Simulation summary

compound; space group; lab value; theory; computed energy gap [eV]
Sn2SiS6; C2/c; -; r2SCAN+rVV10; 2.04
Tl2BeCl4; P21/m; -; hybrid DFT (HSE06); 4.57
calcium tin oxide; Pnma; optical gap 4.44 eV (at an unstated temperature); evGW0; 5.01
CuGa3P2Se2; P-4m2; -; DD-r2SCANH with spin-orbit coupling; 1.54
Bi24V2O41; P222; -; DFT (PBEsol); 1.66
rankinite (tricalcium disilicate); -; -; DFT (r2SCAN); 5.09
Cu6Zn3As4S12; P1; -; hybrid DFT (HSE06); 1.75
Mg2BaO3; Cmc21; -; DFT (r2SCAN); 4.23